Computed values

HSE06 run on chalcopyrite-type ZnSnSb₂, Sb-site P, 1 in 16 finished: computed largest eigenvalue gap in the neighborhood of the Fermi level = 0.481 eV, computed ε(lowest unoccupied) − ε(highest occupied) = 0.481 eV [expt.: undoped ZnSnSb2 (I-42d): band gap = 0.4 eV]
r2SCAN run on tetragonal TiTa(001) [P4/nmm, #129], 12.9 Å film finished: work function Φ = 3.3 eV
vdW-DF-cx run on orthorhombic TaNb₂WSe₈ [Pmm2, #25], neutral O interstitial, 24-atom cell, from the pure elements (remark: doubtful: it includes the strain energy of another functional's geometry) finished: ΔE_f = -1.6 eV
PET-OMat-S (machine-learned potential) run on Ni2ZrGe2 [I4/mmm] (remark: without LO-TO splitting) finished: top zone-centre optical mode = 294 cm^-1
HSE06 run on tetragonal CoPd₃Ni₄(100) [I4/mmm, #139], 7.4 Å film (remark: doubtful: the cells may be in different spin or electronic states, so their differences needn't come from the stated change) finished: density of electronic states g(E) within roughly 0.2 eV on either side of the Fermi level = 0.260 states/eV per atom, spin polarization P close to the Fermi level = -19.72 %, largest local spin magnetic moment μ_spin = 2.389 μB
PET-OMAD-S (machine-learned potential) run on orthorhombic In₅As₄Sb [Imm2, #44] finished: B_0 = 50 GPa
LDA run on tetragonal TiPt₁₂In₃ [P4/mmm, #123] finished: density of electronic states g(E) within roughly 0.4 eV on either side of the Fermi level = 0.597 states/eV per atom
r2SCAN+rVV10 run on rhombohedral MgNiO₃(0001) [R-3, #148], 4.5 Å film finished: IP = 4.7 eV
EV93 run on In5P3As2 [C2], (100) surface, 18.8 Å film finished: electron affinity (EA) = 3.0 eV
PBEsol+DMFT run on face-centered cubic Co, Hf substitutional, 6.25% Hf finished: largest paramagnetic-state d-shell local moment at long times = 0.939 μB, largest instantaneous d-electron local moment = 1.661 μB
PBEsol run on rhombohedral Pd₈AuSn₆ [R-3, #148], neutral Pd interstitial, 30-atom cell finished: density of electronic states g(E) within roughly 0.4 eV on either side of the Fermi level = 0.385 states/eV per atom
HSE06 run on tetragonal Zr₂Ni₂Ag [P4/mbm, #127], Ni-site Al, 1 in 12 (remark: doubtful: it includes the strain energy of another functional's geometry) finished: ΔE_sub = 0.4 eV